DFT (LDA) run on Mg3CdBeSeTe4 (Cm, #8) finished: calculated Eg (direct) = 1.409 eV
hybrid DFT (HSE06) run on MgPb2Sn2Te5 (R3m) finished: calculated Eg (direct) = 0.804 eV
SCAN run on FrK2NbO4 (I-42m, #121), +4.5% shear deformation between [110] and [001] finished: calculated Eg (direct) = 4.094 eV
SCAN+rVV10 run on TlPbCl3 (Pnma, #62), keeping the TlPbBr3 lattice (remark: doubtful: a control may not isolate what it is meant to, or may not be quite as described) finished: calculated Eg (direct) = 3.486 eV
HSEsol run on SrTaH7 (P2_1/m, #11), at 6 GPa finished: calculated Eg (direct) = 2.158 eV
HSE06+D3 run on tetragonal CHN, at 2 GPa finished: calculated Eg (direct) = 8.145 eV
DFT (LDA) run on Rb3NaAg2Bi2 (Pm, #6) finished: calculated Eg (direct) = 0.920 eV
hybrid DFT (HSE06) run on Zr3Pt4Sb4 (I-42m, #121) finished: calculated Eg (direct) = 1.912 eV, hole eff. mass (directional harmonic avg.) = 0.476 m₀
hybrid DFT (HSE06) run on Pb6SnO8 (Fm-3m, #225) finished: calculated Eg (direct) = 0.549 eV, hole eff. mass (directional harmonic avg.) = 0.235 m₀
HSE12s run on RbSc2TlSe4 (P-6m2) finished: calculated Eg (direct) = 2.833 eV, hole eff. mass (directional harmonic avg.) = 0.609 m₀
DFT (LDA) run on GeSb2Te4, two-dimensional (2D) nanosheet finished: calculated Eg (direct) = 0.517 eV
optB88-vdW run on RbKCu4Cl4I2 (Pm), +3% biaxial strain in the (100) plane finished: calculated Eg (direct) = 2.211 eV
QSGW run on MgO (Fm-3m) finished: calculated Eg (direct) = 8.954 eV [experiment: band gap 7.8 eV (magnesia)]
PBEsol0 run on ScLiHfSe4 (Imma, #74) finished: calculated Eg (direct) = 2.225 eV
r²SCAN+rVV10 run on Pb2HfSnO6 (P4/mmm, #123) finished: calculated Eg (direct) = 2.968 eV
evGW@r²SCAN run on Cs3Rb2CuSbP (R3m, #160) finished: calculated Eg (direct) = 2.440 eV
rev-vdW-DF2 run on C24H20ClNO2S2 (P-1, #2) finished: calculated Eg (direct) = 0.808 eV
r²SCANh run on Sn4Se3Te (Cmmm, #65), -1.2% isotropic strain within the (010) plane finished: calculated Eg (direct) = 0.220 eV
TPSSh run on Cd3MgS3Te (P3m1, #156), at 4 GPa finished: calculated Eg (direct) = 1.030 eV
PBEsol0 run on NaInGa4Se8 (P-42m) finished: calculated Eg (direct) = 2.397 eV
DFT (PBEsol) run on RbKSrCr2O8 (R3m, #160), +1.5% isotropic strain within the (0001) plane finished: calculated Eg (direct) = 3.000 eV
hybrid DFT (HSE06) run on La3In3Se2S4 (P1, #1), keeping the Y3In3Se2S4 lattice finished: calculated Eg (direct) = 1.401 eV
SCAN run on NbVRu3Si2 (R3m) (remark: doubtful: the gap is so narrow that the bands may be crossed or inverted) finished: calculated Eg (direct) = 0.750 eV
DD-PBE0 run on YZrNO2 (I2_12_12_1, #24), at 8 GPa finished: calculated Eg (direct) = 4.065 eV
vdW-DF3-opt2 run on HfTiFe3Sb2 (R3m, #160) finished: calculated Eg (direct) = 0.759 eV
r²SCAN+SOC run on Y4Ag4Se3STe4 (Pm, #6) finished: calculated Eg (direct) = 1.789 eV
hybrid DFT (HSE06) run on GeSe2 (I-42d, #122) finished: calculated Eg (direct) = 2.805 eV, hole eff. mass (directional harmonic avg.) = 0.513 m₀ [experiment: GeSe2 (P21/c): band gap 2.5 eV (crystalline)]
hybrid DFT (HSE06) run on LaScO3 (Imma, #74) finished: calculated Eg (direct) = 5.593 eV [experiment: LaScO3 (Pnma): band gap 6.0 eV (onset of optical conductivity)]
B3PW91 run on SnBe3S3Se (Pmm2) finished: calculated Eg (direct) = 1.816 eV
DFT (LDA) run on C10H24P2O4 (C2/m, #12) finished: calculated Eg (direct) = 3.199 eV
HSE06+D3 run on C9H11ClN2O (P-1), at 1 GPa finished: calculated Eg (direct) = 3.694 eV
r²SCANh run on OsIn3 (P4_2/mnm, #136) finished: calculated Eg (direct) = 1.361 eV